Calculated properties

Compound	Space group	System	Theory	Remark	Vacuum work function [eV]	experimental value
ordered In0.5Ga0.5S	-	Ge substituting for Ga in a sheet, 25% Ge	DFT (PBEsol)	doubtful	4.79	-
Co2Al5	C2/m	(100) face, 4.2 Å film	optB88-vdW	-	4.58	-
VPtNi	Imm2	(010) face, 5.5 Å film	RPBE	-	4.03	-
cubic scandium dodecaboride	-	(001) face, 3.7 Å film	optB88-vdW	-	6.18	-
Mg2Cu2SnSb	Pmn21	(100) surface, 4.3 Å film	DFT (PBEsol)	doubtful: the k-mesh, or the interpolation on it, may be too coarse	4.19	-
AsP	-	(11-20) surface slab, about 9 Å thick, with Si for the outermost As	revPBE	-	4.89	-
ZnPb	Pm-3m	(110) face, 12.9 Å film	DFT (r2SCAN)	-	3.88	-
BaNi2As2	C2/m	(001) face, 11.7 Å film	DFT (PBE)	-	4.16	-
fcc cobalt metal	-	(111) face, 4.0 Å film	DFT (LDA)	-	5.40	Co (fcc, Fm-3m): work function 5 eV
FeSe (ferrous selenide)	P4/nmm	two-dimensional (2D) nanosheet, 1 layer	rev-vdW-DF2	doubtful	4.57	FeSe (P4/nmm): work function 5.05 eV (on the (001) face, by laser photoemission, on a cleaved crystal)
TaMoS4	C2/m	two-dimensional (2D) nanosheet, 2 layers	r2SCAN+D3(BJ)	-	6.12	-
GeSSe	P3m1	two-dimensional (2D) nanosheet, 3 layers	PBE+D3(BJ)	doubtful	5.48	-